Within DFT (PBEsol), PdAuIn4Sb4 (C222) is found to have a mean density of states in a window of roughly ±0.2 eV centred on E<sub>F</sub> of 0.455 states/eV per atom.

ZrSi<sub>3</sub>C<sub>4</sub> (R3m, #160) was studied in DFT-LDA, where its mean density of states in a window of roughly ±0.2 eV centred on E<sub>F</sub> equals 0.245 states/eV per atom.

Within DFT (PBE), γ-platinum dibismuthide is found to have a mean density of states in a window of roughly ±0.2 eV centred on E<sub>F</sub> of 0.404 states/eV per atom.

TiF (P42/mmc) (at 10 GPa) was studied in DFT-LDA, where its mean density of states in a window of roughly ±0.2 eV centred on E<sub>F</sub> equals 0.984 states/eV per atom and its ⟨v<sub>F</sub>⟩ equals 2.773 10⁵ m/s.

Within DFT (PBE), gold monosulfide (P6<sub>3</sub>mc, #186) is found to have a mean density of states in a window of roughly ±0.2 eV centred on E<sub>F</sub> of 0.676 states/eV per atom and a ⟨v<sub>F</sub>⟩ of 4.706 10⁵ m/s.

Within DFT (PBEsol), Pb<sub>2</sub>Bi (P6/mmm, #191) (remark: doubtful) is found to have a mean density of states in a window of roughly ±0.2 eV centred on E<sub>F</sub> of 0.667 states/eV per atom and a ⟨v<sub>F</sub>⟩ of 9.578 10⁵ m/s.

Within vdW-DF-cx, CuO (P42/mmc) is found to have a mean density of states in a window of roughly ±0.2 eV centred on E<sub>F</sub> of 0.565 states/eV per atom and a ⟨v<sub>F</sub>⟩ of 2.922 10⁵ m/s.

alpha-zirconium (+3.38% shear strain between [0001] and [1-100]) was studied in DFT (PBE), where its mean density of states in a window of roughly ±0.2 eV centred on E<sub>F</sub> equals 1.028 states/eV per atom, its ⟨v<sub>F</sub>⟩ equals 3.178 10⁵ m/s, its elastic strain energy equals 2.120 meV atom⁻¹ and its shearing stress (τ) equals 0.870 GPa.

Within DFT-LDA, rock-salt germanium carbide (Fm-3m, #225) (-1.5% biaxial strain in the (001) plane) is found to have a mean density of states in a window of roughly ±0.2 eV centred on E<sub>F</sub> of 0.415 states/eV per atom, a ⟨v<sub>F</sub>⟩ of 6.742 10⁵ m/s, an elastic strain energy of 4.319 meV atom⁻¹ and an avg. in-plane stress (+ = tension) of -4.934 GPa.

La<sub>2</sub>AuCoSb<sub>4</sub> (P-4m2, #115) (+0.75% biaxial strain in the (001) plane) was studied in DFT-LDA, where its mean density of states in a window of roughly ±0.2 eV centred on E<sub>F</sub> equals 0.745 states/eV per atom, its spin polarization near E<sub>F</sub> equals -41.50 %, its largest atomic spin magnetic moment equals 1.231 Bohr magnetons, its elastic strain energy equals 0.898 meV atom⁻¹ and its avg. in-plane stress (+ = tension) equals 0.727 GPa.

YPt<sub>3</sub>B (Pm-3m, #221) (on the lattice of YRh3B) was studied in DFT-LDA, where its mean density of states in a window of roughly ±0.2 eV centred on E<sub>F</sub> equals 0.563 states/eV per atom.

CuZnSe<sub>2</sub> (R3m, #160) (+1% biaxial strain in the (0001) plane) was studied in DFT (PBE), where its mean density of states in a window of roughly ±0.2 eV centred on E<sub>F</sub> equals 0.541 states/eV per atom, its ⟨v<sub>F</sub>⟩ equals 4.158 10⁵ m/s, its elastic strain energy equals 1.440 meV atom⁻¹ and its avg. in-plane stress (+ = tension) equals 1.052 GPa.

eta-Hf3N2 (R-3m) (+1% biaxial strain in the (0001) plane) was studied in r2SCAN+rVV10, where its mean density of states in a window of roughly ±0.2 eV centred on E<sub>F</sub> equals 0.248 states/eV per atom.

Ti3MoSi4 (Pmmm) was studied in DFT-LDA, where its mean density of states in a window of roughly ±0.2 eV centred on E<sub>F</sub> equals 0.589 states/eV per atom.

AlCu (Pmmn, #59) (+3.6% biaxial strain in the (010) plane, other dimensions held) was studied in DFT (PBEsol), where its mean density of states in a window of roughly ±0.2 eV centred on E<sub>F</sub> equals 0.295 states/eV per atom and its ⟨v<sub>F</sub>⟩ equals 8.258 10⁵ m/s.

TiWN<sub>2</sub> (P-6m2, #187) (+1% biaxial strain in the (0001) plane) was studied in DFT (PBE) (remark: doubtful: the average over energy may be far from the value at the Fermi level itself, and can even change the other way), where its mean density of states in a window of roughly ±0.2 eV centred on E<sub>F</sub> equals 0.440 states/eV per atom.

ordered Hf<sub>0.4</sub>Zr<sub>0.6</sub>N (C2/m, #12) (+1.2% biaxial strain in the (010) plane) was studied in optB88-vdW, where its mean density of states in a window of roughly ±0.2 eV centred on E<sub>F</sub> equals 0.322 states/eV per atom.

HfMoCN (P3m1) (-1.2% biaxial strain in the (0001) plane) was studied in SCAN, where its mean density of states in a window of roughly ±0.2 eV centred on E<sub>F</sub> equals 0.738 states/eV per atom and its ⟨v<sub>F</sub>⟩ equals 3.082 10⁵ m/s.

trigonal barium disilicide (P-3m1, #164) was studied in rSCAN, where its mean density of states in a window of roughly ±0.2 eV centred on E<sub>F</sub> equals 0.293 states/eV per atom and its ⟨v<sub>F</sub>⟩ equals 5.828 10⁵ m/s.

PbLaTi<sub>2</sub>O<sub>6</sub> (R32, #155) (on the lattice of PbLaFe2O6) was studied in AM05, where its mean density of states in a window of roughly ±0.2 eV centred on E<sub>F</sub> equals 0.250 states/eV per atom.

Within DFT (PBEsol), Fe<sub>3</sub>NiP<sub>4</sub> (Pm, #6) (-1.5% uniaxial strain along [100]) is found to have a mean density of states in a window of roughly ±0.2 eV centred on E<sub>F</sub> of 0.369 states/eV per atom, an elastic strain energy of 3.165 meV atom⁻¹ and a uniaxial stress σ (positive in tension) of -5.961 GPa.

Ge<sub>2</sub>Si (I4/mmm, #139) was studied in GFN1-xTB (tight binding), where its mean density of states in a window of roughly ±0.2 eV centred on E<sub>F</sub> equals 0.442 states/eV per atom, its ⟨v<sub>F</sub>⟩ equals 9.321 10⁵ m/s and its relative energy E<sub>rel</sub> (reference: P3m1 structure) equals 500.3 meV atom⁻¹.

Within r2SCAN meta-GGA, delta-tantalum nitride (Fm-3m, #225) is found to have a mean density of states in a window of roughly ±0.2 eV centred on E<sub>F</sub> of 0.397 states/eV per atom.

Within r2SCAN meta-GGA, NiPt (R-3m, #166) (+2.4% uniaxial strain along [0001]) is found to have a mean density of states in a window of roughly ±0.2 eV centred on E<sub>F</sub> of 0.643 states/eV per atom, a ⟨v<sub>F</sub>⟩ of 5.489 10⁵ m/s, a spin polarization near E<sub>F</sub> of -45.85 % and a largest atomic spin magnetic moment of 0.966 Bohr magnetons. Experiment gives unstrained Ni0.5Pt0.5 (alloy, Fm-3m) an ordered moment of 0.28 μB (for Ni, magnetic diffuse neutron scattering).